Calculated properties

## manganese orthoarsenate (Mn3(AsO4)2) (space group P21/c, no. 14)
r2SCAN+U results
volume per atom: 13.1 Å³/atom
lab value: volume 13.01 Å³/atom (293 K, diffraction)

## Mg2ZnAs2 (space group P3m1)
r2SCAN+rVV10 results
volume per atom: 19.8 Å³/atom

## CaPtGe (space group P213, no. 198)
DFT (r2SCAN) results
volume per atom: 22.4 Å³/atom
lab value: CaPtGe (Pnma): volume 19.59 Å³/atom (diffraction)

## CsSc(SeO4)2 (space group P-3, no. 147)
r2SCAN+rVV10 results
volume per atom: 17.0 Å³/atom

## MgRh2Ge (space group Fm-3m, no. 225)
DFT (r2SCAN) results
volume per atom: 13.8 Å³/atom

## Sc2SnC MAX phase
r2SCAN+rVV10 results
volume per atom: 18.1 Å³/atom

## NaFe6Ge6 (space group Immm, no. 71)
DFT (r2SCAN) results
volume per atom: 13.9 Å³/atom

## Li3TbBi2 (space group P-3m1)
DFT (r2SCAN) results
volume per atom: 22.7 Å³/atom
lab value: volume 22.48 Å³/atom (200 K, diffraction)

## Fe5Ga3Ge2 (space group P4/mmm, no. 123)
DFT (r2SCAN) results
volume per atom: 13.4 Å³/atom

## MgGaAlTe4 (space group I-4, no. 82)
r2SCAN+rVV10 results
volume per atom: 32.0 Å³/atom

## AgSn2As3 (space group Cc, no. 9)
r2SCAN+rVV10 results
volume per atom: 27.4 Å³/atom

## LuSc(BO3)2 (space group R-3, no. 148)
DFT (r2SCAN) results
volume per atom: 10.6 Å³/atom

## ZrTiAs (space group I4/mmm)
OFR2 results
volume per atom: 17.5 Å³/atom

## chalcopyrite copper aluminium disulphide
r2SCAN+rVV10 results
volume per atom: 18.2 Å³/atom
lab value: volume 18.57 Å³/atom (diffraction)

## V4Al2CN (space group P-3m1)
DFT (r2SCAN) results
volume per atom: 11.7 Å³/atom

## MgInGaO4 (space group Imma, no. 74)
DFT (r2SCAN) results
volume per atom: 11.3 Å³/atom